First-principles data

| compound | symmetry | functional | volume per atom [A^3/atom] | lab value |
|---|---|---|---|---|
| tetragonal Sr2Mg3Au4Al | P-4m2, #115 | r2SCAN | 23.2 | - |
| triclinic C12H17Cl2NO4 | P-1, #2 | r2SCAN+rVV10 | 9.4 | - |
| FeNi2Zn | Pmmm | r2SCAN | 11.5 | - |
| Ba8P3N | C222 | r2SCAN+rVV10 | 43.4 | - |
| Pd2Pt3Al3 | Immm | r2SCAN | 14.5 | - |
| rhombohedral Ca3NiCl8 | R-3m, #166 | r2SCAN+U+rVV10 | 25.6 | - |
| monoclinic HgTeI | C2/m, #12 | r2SCAN+rVV10 | 36.8 | - |
| monoclinic Lu2Mo4O15 | P21/c, #14 | r2SCAN | 15.4 | - |
| ScAu2Al2 | I4/mmm | r2SCAN | 18.4 | - |
| orthorhombic AgIn | Pmmn, #59 | r2SCAN | 20.6 | - |
| SrMg2ZnIn | I4mm | r2SCAN | 26.1 | - |
| Y4SbSe3 | I4/mmm | r2SCAN+rVV10 | 25.2 | - |
| orthorhombic Na2DyWO4(PO4) | Ibca, #73 | r2SCAN | 14.4 | - |
| Ba5Ag2N | Fmmm | r2SCAN+rVV10 | 39.2 | - |
| orthorhombic LaRuIn | Pnma, #62 | r2SCAN | 22.9 | - |
| tetragonal Pd5ZnS | P4/mmm, #123 | r2SCAN | 14.9 | - |
| Y6AlBi2 | P-62m | r2SCAN+rVV10 | 29.1 | - |
| rhombohedral Sc2HfZr4 | R3m, #160 | r2SCAN | 23.6 | - |
| Na5LaMo4O16 | I41/a | r2SCAN | 14.8 | - |
| monoclinic Rb2NpSnSe4 | P2/m, #10 | r2SCAN+rVV10 | 31.4 | - |
| trigonal Ca3Ni2Cu2As4 | P-3m1, #164 | r2SCAN | 19.0 | - |
| monoclinic Ag2Zn(SCN)4 | C2/c, #15 | r2SCAN | 20.2 | volume 19.50 Å³/atom (178 K, diffraction) |
| monoclinic FrTl4F5 | C2/m, #12 | r2SCAN | 23.2 | - |
| Ni2PdSn | Fm-3m | r2SCAN | 13.7 | - |